First-principles data

Ba3Dy2P4S16 (space group Pbcn) / PBEsol / V/N 24 Å³/atom [experiment: volume 24.72 Å³/atom (293 K, diffraction)]
zircon-type YCrO4 / PBE+U / V/N 13 Å³/atom [experiment: volume 13.17 Å³/atom (diffraction)]
tetragonal CsAuCl3 perovskite (space group I4/mmm) / MS2 / V/N 31 Å³/atom [experiment: volume 30.49 Å³/atom (diffraction)]
L21 Ni2NbAl / BLYP / V/N 14 Å³/atom